Simulation summary

| Crystal | Space group | Case | observed | Method | Remark | Result |
|---|---|---|---|---|---|---|
| tetragonal In5GaP6 | P-4m2, #115 | +2% uniaxial strain along [001] | - | GGA-PBE | - | cell volume per atom 25.6 A^3/atom |
| diopside (calcium magnesium metasilicate) | C2/c, #15 | -1% biaxial strain in the (001) plane | - | DFT-LDA | - | maximum first-shell Ca–neighbour separation r_max 2.611 angstrom; out-of-plane strain normal to (001) 0.477 % |
| CuPt-ordered InGaP2 | R3m | - | - | GGA-PBEsol | - | cell volume per atom 22.7 A^3/atom |
| pyrargyrite Ag3SbS3 | R3c | - | volume = 21.94 Å³/atom (diffraction) | GGA-PBEsol | - | cell volume per atom 21.3 A^3/atom |
| FeS | P63/mmc | - | FeS (P-62c): volume = 15.09 Å³/atom (diffraction) | CHGNet 0.3.0 (machine-learned potential) | - | cell volume per atom 12.1 A^3/atom |
| orthorhombic FeCo2Ga | Cmmm, #65 | +2% biaxial strain in the (001) plane | unstrained FeCo2Ga (Fm-3m): volume = 11.80 Å³/atom (diffraction) | GGA-PBEsol | - | cell volume per atom 11.6 A^3/atom |
| cubic NaSn3 | Pm-3m, #221 | - | - | r²SCAN | doubtful | mean Fermi speed 7.451 10⁵ m/s |
| iron selenide (FeSe) | - | nanosheet | - | r²SCAN | doubtful | DOS within ~0.2 eV of E_F 0.627 states/eV per atom |
| trigonal Ga2AlP3 | P3m1, #156 | - | - | HSE06@PBE | - | calculated direct band gap 2.823 eV |
| Hf3TiS8 | - | sheet | - | GGA-PBEsol | - | reciprocal of the direction-averaged inverse hole effective mass 0.209 mₑ |
| orthorhombic ordered Ge0.75Si0.25O2 | Cmmm, #65 | +1.5% biaxial strain in the (100) plane, other dimensions held | - | AM05 | - | reciprocal of the direction-averaged inverse hole effective mass 1.355 mₑ |
| Au4O3S3 | C2 | +3% biaxial strain in the (001) plane | - | HSE06@PBE | - | calculated direct band gap 1.446 eV |